Computed values

Crystal; Space group; Case; Method; Remark; Result; observed
CrAsCl; P3m1; -; DFT (LDA); not the ground state; enthalpy of formation -0.33 eV per atom; -
BaSnHf2O6; P4/mmm; P = 5 GPa; DFT (LDA); doubtful; hole effective mass (harmonic mean over directions) 0.783 m_e; -
VMoSe4; -; 2D slab; vdW-DF-cx; -; net magnetic moment μ 0.12 μB per atom; -
2H-WSe2; P63/mmc; +1% biaxial strain in the (0001) plane; DFT (LDA); -; mean atomic volume 19.8 Å³/atom; unstrained WSe2 (P63/mmc): volume 20.26 Å³/atom (diffraction)
GeZrO4; Cmmm; -; PBE+U; -; hole effective mass (harmonic mean over directions) 1.751 m_e; -
Bi3InSeSTe4; -; sheet; DFT-PBEsol; -; calculated minimum direct band gap 1.026 eV; -
LiAgV2O4; P2/m; -; DFT-PBE; -; "calculated density 4.898 g/cm³; ⟨d_NN⟩ 1.982 angstrom; unit cell dimension a 5.074 angstrom; length of lattice vector b 3.087 angstrom; cell parameter along the c axis 6.320 angstrom; β angle of the conventional unit cell 106.0 degrees"; -
HfNb2N3; P4/mmm; P = 3 GPa; DFT-r2SCAN; -; "unit cell dimension a 3.129 angstrom; cell parameter along the c axis 13.36 angstrom; calculated density 10.32 g/cm³; ⟨d_NN⟩ 2.191 angstrom; shortest center-to-vertex distance in the Hf coordination polyhedron 2.199 angstrom; longest center-to-vertex distance in the Hf coordination polyhedron 2.233 angstrom"; -
NbWCN; Pmm2; applied [010]–[001] shear of +2.25%; PW91; -; density of electronic states g(E) within roughly 0.2 eV on either side of the Fermi level 0.117 states/eV per atom; -
Mg5Cd2O7; I4/mmm; (001) in-plane biaxial strain of -3%; PET-MAD-S 1.6 (machine-learned potential); -; "strain-induced change in total energy 19.73 meV atom⁻¹; mean in-plane normal stress in the tension-positive convention -10.72 GPa"; -
2H-CuAlO2; -; (0001) in-plane biaxial strain of +1.2%; PBEsol+D3(BJ); -; low-frequency dielectric constant 9.6; unstrained CuAlO2 (R-3m): static permittivity 5.5 (single crystal, along c, polarized infrared reflectance)
8H-SiC; P63mc; +1.6% biaxial strain in the (0001) plane, other dimensions held; DFT-PBE; -; "⟨d_NN⟩ 1.909 angstrom; shortest center-to-vertex distance in the Si coordination polyhedron 1.907 angstrom; longest center-to-vertex distance in the Si coordination polyhedron 1.924 angstrom"; -
RuNiPt2; P4/mmm; fixed RuNiCu2 cell; DFT-PBEsol; -; "direction-averaged resistivity scaling figure of merit (ρ_0λ) 4.302 10⁻¹⁶ Ω m²; ab-plane ρ × λ 4.172 10⁻¹⁶ Ω m²; ρλ figure of merit for c-axis transport 4.588 10⁻¹⁶ Ω m²"; -
HfLu; P-6m2; fixed HfZr cell; DFT-PBE; without LO-TO splitting; ω_max(Γ) 127 cm^-1; -
Sc2InGa2N5; R-3m; (0001) in-plane biaxial strain of +2.25%; LAK; -; calculated minimum direct band gap 2.124 eV; -
LaYPt4Sn4; P4mm; -; DFT-PBE; -; mean atomic volume 23.2 Å³/atom; -
Mg2CdHgTe4; Cm; (001) in-plane biaxial strain of -0.75%; RPBE; -; effective mass of electrons 0.11 m_e; -
In3P2As; P3m1; -; DFT (LDA); -; "unit cell dimension a 4.154 angstrom; cell parameter along the c axis 20.50 angstrom; calculated density 5.219 g/cm³; ⟨d_NN⟩ 2.542 angstrom; shortest center-to-vertex distance in the In coordination polyhedron 2.526 angstrom; longest center-to-vertex distance in the In coordination polyhedron 2.610 angstrom"; -
ReSTe; -; sheet; DFT-PBE; doubtful; work function φ 4.68 eV; -
HfMoSe4; P2/m; -; DFT (LDA); -; density of electronic states g(E) within roughly 0.2 eV on either side of the Fermi level 0.593 states/eV per atom; -
BaMnO3; R3m; +3% biaxial strain in the (0001) plane; mBJ; -; largest on-site spin moment 2.537 μB; unstrained BaMnO3 (hexagonal, P63/mmc): ordered moment 3 μB (for Mn, 1.8 K)
hexagonal-diamond Ge; P63/mmc; (0001) in-plane biaxial strain of -0.75%; GFN1-xTB (tight binding); -; "strain-induced change in total energy 1.285 meV atom⁻¹; mean in-plane normal stress in the tension-positive convention -1.125 GPa"; -
Ga2NP; P3m1; -; DFT (LDA); doubtful: it includes the strain energy of another functional's geometry; enthalpy of formation -0.36 eV per atom; -
YLuAl2O6; P-3m1; +1% biaxial strain in the (10-10) plane; DFT-r2SCAN; -; "cell parameter along the c axis 11.55 angstrom; calculated density 5.896 g/cm³; ⟨d_NN⟩ 1.932 angstrom; shortest center-to-vertex distance in the Lu coordination polyhedron 2.224 angstrom; longest center-to-vertex distance in the Lu coordination polyhedron 2.235 angstrom; strain perpendicular to the (10-10) plane -1.009 %"; -